DFT results

1. Au5Ag (P-1, triclinic): DFT (PBEsol) (remark: doubtful: the k-mesh, or the interpolation on it, may be too coarse) lattice constant a 2.902 Å, lattice constant b 5.733 Å, lattice constant c 6.440 Å
2. L10 FeNi: DFT (PBEsol) lattice constant a 2.469 Å, lattice constant c 3.535 Å, density 8.829 g/cm³, mean distance to the nearest neighbour 2.469 Å, mean distance from Fe to its 12 nearest neighbours 2.479 Å [experimental value: a = 2.533, c = 3.582 Å (tetrataenite, X-ray diffraction); FeNi (tetrataenite, P4/mmm): density = 8.28 g/cm³]
3. NbO (Pm-3m, cubic), Sc_Nb, 1 in 12: DFT (r2SCAN) lattice constant a 4.222 Å, mean distance from the doped site to its 4 nearest neighbours 2.136 Å, change in volume per atom 0.365 %
4. L10 AuCu (P4/mmm), Er substituting for Au, 1 in 16: DFT (PBEsol) lattice constant a 2.888 Å, lattice constant c 3.469 Å, mean distance from the doped site to its 12 nearest neighbours 2.823 Å, change in volume per atom 1.853 %
5. WNiO4 (P2/c, monoclinic), Se_O (next to 1 Ni and 2 W), 1 in 16: DFT (r2SCAN) (remark: not the ground state) lattice constant a 4.804 Å, lattice constant b 5.799 Å, lattice constant c 5.034 Å, mean distance from the doped site to its 3 nearest neighbours 2.482 Å, change in volume per atom 9.218 %
6. Sn4AuRb3 (Pmmn, orthorhombic): hybrid DFT (HSE06) lattice constant a 7.297 Å, lattice constant b 13.33 Å, lattice constant c 6.642 Å, density 4.771 g/cm³, mean distance to the nearest neighbour 3.119 Å, shortest distance between two atoms 2.813 Å
7. Sb2SSe2 (R3m, rhombohedral), As_S, 1 in 7: r²SCAN+D3(BJ) lattice constant a 3.976 Å, mean distance from the doped site to its 3 nearest neighbours 2.749 Å, change in volume per atom -0.039 %
8. Pd2BaP2 (Cmme, orthorhombic), Co_Pd (4-fold site), 1 in 12: DFT (PBEsol) lattice constant a 6.123 Å, lattice constant b 6.153 Å, lattice constant c 9.822 Å, mean distance from the doped site to its 4 nearest neighbours 2.289 Å, change in volume per atom -0.702 %
9. Mn2La3Sb3O14 (R-3m, rhombohedral): DFT (r2SCAN) lattice constant a 7.566 Å, lattice constant c 17.77 Å [experimental value: a = 7.539, c = 17.789 Å (295 K, X-ray powder diffraction)]
10. SnIn2PdPt2Y3 (Amm2, orthorhombic): DFT (r2SCAN) lattice constant a 3.806 Å, lattice constant b 13.26 Å, lattice constant c 7.710 Å, density 9.486 g/cm³, mean distance to the nearest neighbour 2.861 Å, shortest distance between two atoms 2.733 Å
11. HgCd5Te6 (P1, triclinic), Sb_Te (site 3 of 3), 1 in 18: DFT (r2SCAN) lattice constant a 6.543 Å, lattice constant b 8.014 Å, lattice constant c 9.275 Å, mean distance from the doped site to its 4 nearest neighbours 2.755 Å, change in volume per atom -0.276 %
12. Al4TaHf (F-43m, cubic), Zr_Hf, 1 in 4: DFT (r2SCAN) lattice constant a 7.314 Å, mean distance from the doped site to its 16 nearest neighbours 3.073 Å, change in volume per atom 0.374 %
13. AlPtMg2 (P63/mmc, hexagonal): DFT (r2SCAN) lattice constant a 4.349 Å, lattice constant c 8.615 Å, density 6.371 g/cm³, mean distance to the nearest neighbour 2.682 Å, shortest distance between two atoms 2.511 Å
14. TcAg2I6 (R-3, rhombohedral), Sb_Tc, 1 in 4: r²SCAN+rVV10 lattice constant a 7.267 Å, lattice constant c 19.30 Å, mean distance from the doped site to its 6 nearest neighbours 3.014 Å, change in volume per atom 3.347 %
15. Sc4PtPd2Zn (R-3m): DFT (r2SCAN) lattice constant a 4.662 Å, lattice constant c 22.93 Å
16. Ti5In3 (Cmmm): DFT (r2SCAN) lattice constant a 8.429 Å, lattice constant b 8.509 Å, lattice constant c 4.145 Å
17. ordered Sn0.1875Si0.3125Ge0.5 (I-4, tetragonal): DFT (r2SCAN) lattice constant a 5.765 Å, lattice constant c 22.89 Å
18. Ca2Pt3AuGe4 (C222), As substituting for Ge (site 1 of 3), 1 in 12: DFT (r2SCAN) lattice constant a 6.218 Å, lattice constant b 6.203 Å, lattice constant c 9.989 Å, mean distance from the doped site to its 4 nearest neighbours 2.532 Å, change in volume per atom 0.365 %
19. Hf2MgC (P63/mmc, hexagonal): DFT (r2SCAN) lattice constant a 3.279 Å, lattice constant c 15.66 Å
20. Ni4PdCo3 (Pm, monoclinic), Al_Co (next to 6 Co, 5 Ni and 1 Pd), 1 in 12: DFT (PBEsol) lattice constant a 4.324 Å, lattice constant b 2.520 Å, lattice constant c 8.140 Å, mean distance from the doped site to its 12 nearest neighbours 2.538 Å, change in volume per atom 0.599 %
21. BiSeO3Cl (P212121): hybrid DFT (HSE06) lattice constant a 6.729 Å, lattice constant b 8.027 Å, lattice constant c 8.669 Å [experimental value: a = 6.353, b = 7.978, c = 8.651 Å (single crystal, 295 K, single-crystal X-ray diffraction, on the paper's own axes)]
22. Al4PdY5 (P4/mmm, tetragonal): DFT (r2SCAN) lattice constant a 3.574 Å, lattice constant c 18.02 Å
23. BaMnCoP2, (100) film, about 8 Å thick: DFT (PBEsol) lattice constant a 3.778 Å, lattice constant b 12.15 Å, mean distance to the nearest neighbour 2.373 Å, height between the outermost atoms 6.193 Å
24. Au2NiMo (P4mm, tetragonal), Ag_Au (next to 8 Au and 4 Mo), 1 in 16: DFT (r2SCAN) (remark: doubtful: the cells may differ in a second way, such as a distortion that only some of them made, so their differences needn't come from the stated change) lattice constant a 2.769 Å, lattice constant c 7.919 Å, mean distance from the doped site to its 12 nearest neighbours 2.865 Å, change in volume per atom 0.204 %